Simulation summary

AlB5N4P2 in Amm2
functional: GFN1-xTB (tight binding)
density of states within about 0.4 eV of the Fermi energy: 0.211 states/eV per atom

NaCoMo2O8 in P-1, No. 2
functional: r2SCAN meta-GGA
total magnetic moment per atom: 0.00 μ_B/atom

MgCuZn2O4 in Cm, No. 8
functional: MACE-MPA-0 (machine-learned potential)
E_form: -1.59 eV/atom

ordered Ga0.5In0.5Sb in P3m1, No. 156
functional: PET-OMat-S (machine-learned potential)
elastic tensor component C44: 17.79 GPa
νH: 0.272
calculated Vickers hardness (empirical relation): 3.156 GPa
aggregate compressional wave velocity VP: 3.539 km s⁻¹
polycrystalline shear wave velocity: 1.981 km s⁻¹
Debye temperature ΘD from the average sound velocity: 203.9 K

ordered CdTe0.5Se0.5 in P-4m2, No. 115, -2.4% equibiaxial strain in (110)
functional: GGA-PBEsol
calculated E_gap: 0.37 eV

AuC6 in P6/mmm, No. 191, under 12 GPa pressure
functional: r²SCAN+SOC
volume per atom: 10.5 Å3/atom

Al3SbAs2 in P3m1
functional: GGA-PBEsol
harmonic mean of the directional hole effective masses: 0.225 m_0
polycrystalline shear modulus in the Voigt-Reuss-Hill approximation: 34.79 GPa
Hill Young's modulus EH: 88.40 GPa
elastic tensor component C11: 116.3 GPa
elastic tensor component C12: 40.10 GPa

wurtzite aluminum antimonide in P63mc, No. 186
functional: PET-OMAD-S+D3(BJ) (machine-learned potential)
elastic tensor component C44: 23.55 GPa
νH: 0.284
calculated Vickers hardness (empirical relation): 4.154 GPa
aggregate compressional wave velocity VP: 4.561 km s⁻¹
polycrystalline shear wave velocity: 2.504 km s⁻¹
Debye temperature ΘD from the average sound velocity: 273.2 K
lab value: AlSb (F-43m): Knoop hardness 4 GPa, longitudinal speed of sound 4.85 km/s (298 K), transverse speed of sound 2.84 km/s; AlSb (zincblende, F-43m): Poisson's ratio 0.33, Debye temperature 292 K (300 K)

sinoite (disilicon dinitride oxide), +3% equibiaxial strain in (001)
functional: GGA-PBEsol
remark: doubtful
strain-induced change in total energy: 23.44 meV/atom

Mo in Im-3m
functional: PET-OMat-S (machine-learned potential)
polycrystalline shear modulus in the Voigt-Reuss-Hill approximation: 110.2 GPa
Hill Young's modulus EH: 287.7 GPa
elastic tensor component C11: 434.9 GPa
elastic tensor component C12: 152.1 GPa
elastic tensor component C44: 93.22 GPa
νH: 0.305
lab value: shear modulus 121 GPa (bcc), Young's modulus 343 GPa (single crystal or bulk), C11 463.7 GPa (single crystal, 273 K), C12 172.7 GPa (single crystal), C44 111 GPa (single crystal, 298 K), Poisson's ratio 0.293 (bcc)

Hf2ZrMoN4 in P3m1, +2% biaxial strain in the (0001) plane
functional: rev-vdW-DF2
density of states within about 0.2 eV of the Fermi energy: 0.364 states/eV per atom

PbFI in P4/nmm
functional: PBE0
calculated smallest valence-to-conduction band gap at the same k-point: 3.916 eV

La8S in P-62m, No. 189
functional: WC
density of states within about 0.2 eV of the Fermi energy: 1.340 states/eV per atom

Pb3SSeTe in P3m1
functional: GGA-PBEsol
calculated E_gap: 0.34 eV

monoclinic zirconium dioxide in P21/c, No. 14, -3% equibiaxial strain in (001)
functional: GGA-PBEsol
longest O–neighbour distance in the first coordination sphere: 2.275 Å
strain component in the direction normal to (001): 3.214 %

1T-niobium diselenide
functional: rVV10
volume per atom: 22.7 Å3/atom
lab value: NbSe2 (P-6m2): volume 21.56 Å³/atom (diffraction)

Ta3Ni4B7 in Cmcm, No. 63
functional: GGA-PBE
E_form: -0.56 eV/atom

Ti3Ir3GeSi2 in P-6, No. 174, +1% equibiaxial strain in (0001)
functional: GGA-PBE
density of states within about 0.2 eV of the Fermi energy: 0.789 states/eV per atom

ordered Mg0.5Zn0.5O in P3m1, No. 156, uniaxial [0001] strain of +1.6%
functional: GGA-PBE
effective mass of electrons: 0.26 m_0

TiVSi4 in Amm2, No. 38
functional: PET-OMat-S (machine-learned potential)
volume per atom: 13.7 Å3/atom

SbAs (antimony arsenide) in R3m, No. 160
functional: SevenNet-l3i5 (machine-learned potential)
volume per atom: 27.0 Å3/atom
lab value: SbAs (R-3m): volume 25.35 Å³/atom (diffraction)

Mn2CoNiSb2 in R3m, No. 160, under 6 GPa pressure
functional: SevenNet-0 (machine-learned potential)
volume per atom: 15.9 Å3/atom

Ti6AgAu in I4/mmm
functional: GGA-PBE
remark: doubtful
total magnetic moment per atom: 0.15 μ_B/atom

TaVO5 in P21/m, No. 11, +2.4% equibiaxial strain in (001)
functional: PET-OMAD-S+D3(BJ) (machine-learned potential)
volume per atom: 11.7 Å3/atom
lab value: unstrained TaVO5 (Pnma): volume 16.19 Å³/atom (diffraction)